{"formula": "ZnCd2WN4", "sg": "Pc, No. 7", "xc": "PBEsol", "volume [Å³ per atom]": 14.1}
{"formula": "NaMnBi", "sg": "P4/nmm", "case": "+0.75% biaxial strain in the (110) plane", "xc": "vdW-DF-cx", "net magnetic moment [μB per atom]": 0.00}
{"formula": "TiMoS2Se2", "sg": "P3m1", "case": "on the lattice of WMoS2Se2", "xc": "PBE+D3(BJ)", "mean distance to the nearest neighbour [Å]": 2.450, "mean distance from the Ti site to its 6 nearest neighbours [Å]": 2.486}
{"formula": "ilmenite-type MnSnO3", "sg": "R-3", "case": "-0.75% biaxial strain in the (0001) plane", "xc": "rigid-ion Morse (force field)", "energy relative to the unstrained cell [meV/atom]": 1.326, "mean in-plane stress, positive in tension [GPa]": -2.402}
{"formula": "zinc-blende SnGe", "xc": "PET-OMAD-S (machine-learned potential)", "shear modulus (Hill average) [GPa]": 25.37, "Young's modulus (Hill average) [GPa]": 64.95, "elastic constant C11 [GPa]": 72.30, "elastic constant C12 [GPa]": 37.63, "elastic constant C44 [GPa]": 32.76}
{"formula": "rock-salt TiN", "sg": "Fm-3m, No. 225", "case": "applied [110]–[001] shear of +1.8%", "xc": "PET-OMAD-S (machine-learned potential)", "lowest optical phonon at the zone centre (negative if imaginary) [cm⁻¹]": 532.6}
{"formula": "NaH4N3C3O4", "sg": "P-1, No. 2", "case": "under uniaxial strain of -2% in the [001] direction", "xc": "PBE+D3(BJ)", "lattice constant a [Å]": 3.603, "lattice constant b [Å]": 9.228, "lattice constant c [Å]": 8.985, "density [g/cm³]": 1.903, "mean distance to the nearest neighbour [Å]": 1.223, "shortest distance from O to its first shell of neighbours [Å]": 0.987, "experiment": "NaH4N3C3O4 (P-1): a = 3.597, b = 9.126, c = 9.234 Å (on the paper's own axes)"}
{"formula": "WMo", "sg": "P2/m", "xc": "LDA", "density of states within about 0.2 eV of the Fermi level [states/eV per atom]": 0.531}
{"formula": "Y2ScInN4", "sg": "I4/mmm", "case": "-2% biaxial strain in the (110) plane", "xc": "PET-OMAD-S+D3(BJ) (machine-learned potential)", "lowest optical phonon at the zone centre (negative if imaginary) [cm⁻¹]": 128.6}
{"formula": "CsTlP2S6", "sg": "Imm2, No. 44", "case": "(100)-plane biaxial strain: -1.2%", "xc": "PBEsol", "lattice constant a [Å]": 7.105, "lattice constant b [Å]": 8.954, "lattice constant c [Å]": 8.260, "density [g/cm³]": 3.739, "mean distance to the nearest neighbour [Å]": 2.291, "shortest distance from S to its first shell of neighbours [Å]": 1.981}
{"formula": "Co2Cu", "sg": "I4/mcm, No. 140", "xc": "LDA", "density of states within about 0.2 eV of the Fermi level [states/eV per atom]": 1.220, "spin polarisation near the Fermi level [%]": -71.49, "largest spin moment on one atom [μB]": 1.647}
{"formula": "VTaO4", "sg": "Cmc2_1, No. 36", "case": "under 10 GPa pressure", "xc": "r²SCAN", "volume [Å³ per atom]": 11.3}
{"formula": "xenotime YPO4", "xc": "PBEsol", "volume [Å³ per atom]": 11.9, "experiment": "volume = 11.94 Å³/atom (diffraction)"}
{"formula": "cubic perovskite BaTiO3", "case": "(001)-plane biaxial strain: +0.75%", "xc": "PBEsol", "density [g/cm³]": 6.073, "mean distance to the nearest neighbour [Å]": 2.159, "shortest distance from Ti to its first shell of neighbours [Å]": 1.981, "longest distance from Ti to its first shell of neighbours [Å]": 2.006, "strain normal to the (001) plane [%]": -0.507, "experiment": "unstrained BaTiO3 (cubic, Pm-3m): density = 6.017 g/cm³ (above 393 K)"}
{"formula": "Zn2Cd4SeTe5", "sg": "Pmm2, No. 25", "xc": "PET-MAD-S 1.6 (machine-learned potential)", "lowest optical phonon at the zone centre (negative if imaginary) [cm⁻¹]": 28.50}
{"formula": "AlB2N3", "sg": "Cmc2_1, No. 36", "xc": "PBE", "longest distance from B to its first shell of neighbours [Å]": 1.646}